Fe3SnC (Pm-3m), antimony atom occupying a tin lattice site, site fraction 1/8 by r2SCAN+rVV10 -> density of states within about 0.4 eV of the Fermi level 0.762 states/eV per atom
Ta5As2P3 (P-6m2), neutral vacant tantalum site (site 3 of 3), supercell size: 30 atoms, reference: pure elements by hybrid DFT (HSE06) (remark: doubtful: it includes the strain energy of another functional's geometry) -> formation energy 5.15 eV
tetragonal YNbO4 (I41/a), Ir substituting for Nb, 1 in 8 by DD-RSH-CAM -> computed widest gap near the Fermi level 4.352 eV, computed gap between filled and empty levels 4.352 eV [experiment: undoped YNbO4 (monoclinic fergusonite, C2/c): band gap 4.56 eV (powder, 300 K, diffuse reflectance)]
Y6P3TeSe2 (P-1), sulfur atom occupying a selenium lattice site, site fraction 1/6 by r2SCAN+SOC -> density of states within about 0.4 eV of the Fermi level 0.319 states/eV per atom
WHg2TlF6 (Immm), (010)-oriented surface, 7.8 Å thick film by DFT (r2SCAN) -> work function 3.77 eV
HfSeTe (Cm), two-dimensional (2D) nanosheet, 2-layer-thick film by HISS -> computed band gap 0.56 eV
Ni6AuCu2Sn3 (I4/mmm) by hybrid DFT (HSE06) -> density of states within about 0.4 eV of the Fermi level 0.370 states/eV per atom
Cu7GaAl4 (P-1), neutral Cu vacancy (next to 5 Al, 6 Cu and 1 Ga), 24-atom cell, from the pure elements by r2SCAN+D3(BJ)-ATM -> formation energy 0.97 eV
ZnPS3, two-dimensional (2D) nanosheet by TASK -> ionization potential 6.72 eV
Ba2SrCaTe4 (P2/m) by DFT (LDA) (remark: doubtful) -> mean electron effective mass 0.37 electron masses
MgCdS2 (P-4m2), (100)-oriented surface, 14.2 Å thick film by DFT (PBEsol) -> surface energy 0.53 J/m²
orthorhombic MgGeN2 (Pna21) by B3LYP -> computed widest gap near the Fermi level 4.452 eV, computed gap between filled and empty levels 4.452 eV [experiment: MgGeN2 (Pna21): band gap 4.28 eV (film, optical transmittance)]
TiHf3Se8 (P2/m) by r2SCAN+D3(BJ) -> density 6.918 g/cm³, mean distance to the nearest neighbour 2.623 Å, lattice constant a 6.405 Å, lattice constant b 3.701 Å, lattice constant c 12.30 Å, β of the conventional cell 90.02 °
In2Po5 (C2/m) by PET-MAD-S 1.6+D3(BJ) (machine-learned potential) -> volume 36.3 Å³ per atom
SnSb2Te4 (R-3m), gold atom occupying a tin lattice site, site fraction 1/4 by r2SCAN+rVV10 -> substitution energy 0.95 eV
Sn3Ge4Si5 (Pm), boron atom occupying a silicon lattice site (site 3 of 5), site fraction 1/10 by hybrid DFT (HSE06) -> computed widest gap near the Fermi level 0.253 eV, computed gap between filled and empty levels 0.000 eV
LaCoBC (P4/nmm), (001)-oriented surface, 7.7 Å thick film by DFT (PBEsol) -> net magnetic moment 0.04 μB per atom
Hf2ZrC2N (P3m1), (11-20)-oriented surface, 6.5 Å thick film by DFT (r2SCAN) -> mean distance to the nearest neighbour 2.135 Å, distance between the film's outermost nuclei 4.781 Å, shortest distance between two atoms 2.095 Å
HfTiCu (P4/nmm), (001)-oriented surface, 10.6 Å thick film by PET-MAD-S 1.6 (machine-learned potential) -> surface energy 2.54 J/m²
Pt4Cu3Al3 (P3m1), (11-20) surface, 6.2 Å film by DFT (PBEsol) -> work function 4.84 eV
Sr2Au2Ge3 (P2_1/m), neutral gold self-interstitial, cell size N_atoms = 28 by hybrid DFT (HSE06) -> density of states within about 0.4 eV of the Fermi level 0.260 states/eV per atom
Y2RhPt5 (Pbam) by r2SCAN+SOC -> density of states within about 0.4 eV of the Fermi level 0.749 states/eV per atom
Nb3Au2 (I4/mmm), W substituting for Nb (next to 2 Au and 12 Nb), 16.7% W by hybrid DFT (HSE06) -> density of states within about 0.4 eV of the Fermi level 0.461 states/eV per atom
K2NaBP2 (C2/m) by DFT (PBEsol) -> lattice constant a 12.43 Å, lattice constant b 4.936 Å, lattice constant c 11.93 Å, density 1.829 g/cm³, mean distance to the nearest neighbour 2.417 Å, β of the conventional cell 120.4 ° [experiment: a = 12.561, b = 5.003, c = 12.092 Å (diffraction, on the paper's own axes)]